crystal, space group, method, remark, result, experiment
Co₂VSi₃, #115, DFT (PBEsol), -, lowest zone-center optical phonon frequency (negative if imaginary) 215.6 cm⁻¹, -
L12 ScRh₃, -, DFT (PBEsol), -, heat of formation -0.61 eV/atom, "formation enthalpy = -207 kJ/mol (give or take 0.015, by direct synthesis calorimetry)"
Be2Si2P3Sb, C2, DFT (PBEsol), doubtful, average electronic part of the relative permittivity 11.31; n_∞ (orientational average) 3.363, -
AgCuZnSnSe₄, #82, DFT (PBEsol), -, computed E_gap 0.00 eV, "AgCuZnSnSe4 (alloy, I-4): band gap = 1.12 eV (film)"